Calculated properties

According to r²SCAN+rVV10, Be/Si co-doped rocksalt AlN with 12.5% Be and 12.5% Si on the cation sites (zero external stress, random alloy modelled by one Al36Be6Si6N48 SQS) (remark: not checked against measurements) has a lattice constant a of 3.991 Å.
According to r²SCAN+rVV10, RP-phase Sr2ZrO4 (P42/ncm film, (001) orientation, biaxial strain of 0%, a ≤ b along the ideal Ruddlesden-Popper axes) (remark: not checked against measurements) has a lattice constant a of 4.140 Å, a lattice constant b of 4.140 Å, a lattice constant c of 12.509 Å, a volume per formula unit of 107.20 Å³ and a mean bond angle at the anions that join octahedra of 170.0 degrees.
At the DFT (PBEsol) level, hexagonal GaN (layered, basal planes fixed flat) with 12.5% Ca cation-site occupancy and a compensating N-site vacancy fraction of 4.17% (zero external stress, random alloy modelled by one Ga42Ca6N46 SQS) (remark: not checked against measurements) shows a lattice constant a of 3.390 Å and a lattice constant c of 4.675 Å.
At the r²SCAN+rVV10 level, the polar Pca2₁ phase of Hf0.5Zr0.5O2 with 12.5 cat.% Al and 12.5 cat.% Nb (zero external stress, random alloy modelled by one Hf12Zr12Al4Nb4O64 SQS) (remark: not checked against measurements) shows a lattice constant a of 5.291 Å, a lattice constant b of 4.957 Å and a lattice constant c of 5.025 Å.
At the DFT (PBEsol) level, wurtzite GaN with Sr on 4.17% of the cation sites and Si on 4.17% of the cation sites (stress-free, one quasi-random Ga44Sr2Si2N48 cell) (remark: not checked against measurements) shows a lattice constant a of 3.202 Å and a lattice constant c of 5.215 Å.
According to DFT (PBEsol), B3-type AlN with cation-site occupancies of 25% Mg and 25% Ti (zero external stress, random alloy modelled by one Al24Mg12Ti12N48 SQS) (remark: not checked against measurements) has a lattice constant a of 4.505 Å.
At the DFT (LDA) level, Be-doped rock-salt MgO (1 Be replacing Mg in 16 formula units) ((001) film clamped to the lattice of TiN, space group Cm, pseudocubic axes a ≤ b) (remark: not checked against measurements) shows a lattice constant a of 4.174 Å, a lattice constant b of 4.174 Å, a lattice constant c of 4.130 Å, a volume per formula unit of 17.99 Å³ and a largest deviation of a cell angle from 90° of 0.2 degrees.
According to r²SCAN+rVV10, polar orthorhombic HfO2 with Ce substituting for 6.25% of the cations ((001) thin film under -3% biaxial strain, one quasirandom Hf30Ce2O64 supercell) (remark: not checked against measurements) has a lattice constant a of 5.094 Å, a lattice constant b of 4.895 Å and a lattice constant c of 5.182 Å.
At the DFT (r2SCAN) level, SrMg2Pd (Cmcm) (axes a < c < b) shows a lattice constant a of 4.378 Å, a lattice constant b of 11.302 Å and a lattice constant c of 8.198 Å. When it is measured, a = 4.364 Å (single crystal, single-crystal X-ray diffraction, on the paper's own axes).
According to DFT (PBEsol), wurtzite GaN doped with 16.7% Dy on the cation sites (zero external stress, random alloy modelled by one Ga40Dy8N48 SQS) (remark: not checked against measurements) has a lattice constant a of 3.287 Å and a lattice constant c of 5.257 Å.
At the DFT (r2SCAN) level, polar Pca2₁ ZrO2 with cation-site Sc and anion-site F fractions of 12.5% and 6.25% respectively (zero external stress, random alloy modelled by one Zr28Sc4O60F4 SQS) (remark: not checked against measurements) shows a lattice constant a of 5.277 Å, a lattice constant b of 5.066 Å and a lattice constant c of 5.105 Å.
According to hybrid DFT (HSE06), zinc- and tantalum-codoped wurtzite GaN, with 8.33% and 4.17% of cation sites occupied, respectively (zero external stress, random alloy modelled by one Ga42Zn4Ta2N48 SQS) (remark: not checked against measurements) has a lattice constant a of 3.204 Å and a lattice constant c of 5.197 Å.
According to DFT (r2SCAN), TaPt3 (Pmmn) (axes a < c < b) has a lattice constant a of 4.586 Å, a lattice constant b of 5.564 Å and a lattice constant c of 4.893 Å. As measured, TaPt3 (Pmmn) has a = 4.56, b = 5.538, c = 4.874 Å (diffraction, on the paper's own axes).
According to DFT (LDA), rutile TiO2 with 1 Ga for Ti and 1 Ta for Ti in 16 formula units (lowest arrangement found, stress-free, space group Fmmm, the ideal rutile cell's axes a ≤ b) (remark: not checked against measurements) has a lattice constant a of 4.560 Å, a lattice constant b of 4.560 Å, a lattice constant c of 2.929 Å, a volume per formula unit of 30.46 Å³ and a largest deviation of a cell angle from 90° of 0.1 degrees.
According to DFT (PBEsol), a SrTiO3–SrHfO3 perovskite superlattice with (111) orientation (2 and 2 cation planes in turn, stress-free, space group Pc, pseudocubic axes a ≤ b ≤ c) (remark: not checked against measurements) has a lattice constant a of 3.977 Å, a lattice constant b of 3.988 Å, a lattice constant c of 3.988 Å, a volume per formula unit of 63.26 Å³, a mean bond angle at the anions that join octahedra of 162.4 degrees and a largest deviation of a cell angle from 90° of 0.2 degrees.
According to DFT (PBEsol), layered hexagonal (held flat) Al0.67Sc0.33N with Ga on 8.33% of the cation sites (clamped to the wurtzite phase's (0001) plane at -3% biaxial strain, one quasi-random Al28Sc16Ga4N48 cell) (remark: not checked against measurements) has a lattice constant a of 3.173 Å and a lattice constant c of 4.661 Å.
At the DFT (LDA) level, GaN with 41.7% cation-site Lu doping in the layered-hexagonal (h-BN-type) phase, layers held planar (zero external stress, random alloy modelled by one Ga28Lu20N48 SQS) (remark: not checked against measurements) shows a lattice constant a of 3.541 Å and a lattice constant c of 4.605 Å.
At the DFT (r2SCAN) level, rock salt Al0.83Sc0.17N with Lu on 16.7% of the cation sites (stress-free, one quasi-random Al32Sc8Lu8N48 cell) (remark: not checked against measurements) shows a lattice constant a of 4.276 Å.
According to r²SCAN+rVV10, B3-type AlN with cation-site occupancies of 33.3% Ca and 16.7% V (zero external stress, random alloy modelled by one Al24Ca16V8N48 SQS) (remark: not checked against measurements) has a lattice constant a of 4.654 Å.
According to DFT (PBEsol), polar orthorhombic Hf0.5Zr0.5O2 with C substituting for 3.12% of the cations (zero external stress, random alloy modelled by one Zr16Hf15CO64 SQS) (remark: not checked against measurements) has a lattice constant a of 5.242 Å, a lattice constant b of 5.041 Å and a lattice constant c of 5.060 Å.
According to DFT (r2SCAN), polar orthorhombic HfO2 (space group 29) with cation-site La at 6.25% and compensating O vacancies on 1.56% of the O sublattice ((001) thin film under +2% biaxial strain, one quasirandom Hf30La2O63 supercell) (remark: not checked against measurements) has a lattice constant a of 5.387 Å, a lattice constant b of 5.158 Å and a lattice constant c of 5.054 Å.
At the r²SCAN+rVV10 level, (Ca, Ti) co-doped layered hexagonal GaN with 16.7% Ca and 16.7% Ti on the cation sites, layers held flat (zero external stress, random alloy modelled by one Ga32Ca8Ti8N48 SQS) (remark: not checked against measurements) shows a lattice constant a of 3.449 Å and a lattice constant c of 4.605 Å.
At the r²SCAN+rVV10 level, polar orthorhombic ZrO2 with Ce substituting for 6.25% of the cations ((111) thin film under 0% biaxial strain, one quasirandom Zr30Ce2O64 supercell) (remark: not checked against measurements) shows a lattice constant a of 5.285 Å, a lattice constant b of 5.092 Å and a lattice constant c of 5.114 Å.
At the DFT (r2SCAN) level, polar orthorhombic (Pca21) HfO2 with La on 18.8% of the cation sites and compensating vacancies on 4.69% of the O sites (stress-free, one quasi-random Hf26La6O61 cell) (remark: not checked against measurements; the polar phase is strongly distorted) shows a lattice constant a of 5.287 Å, a lattice constant b of 5.182 Å and a lattice constant c of 5.181 Å.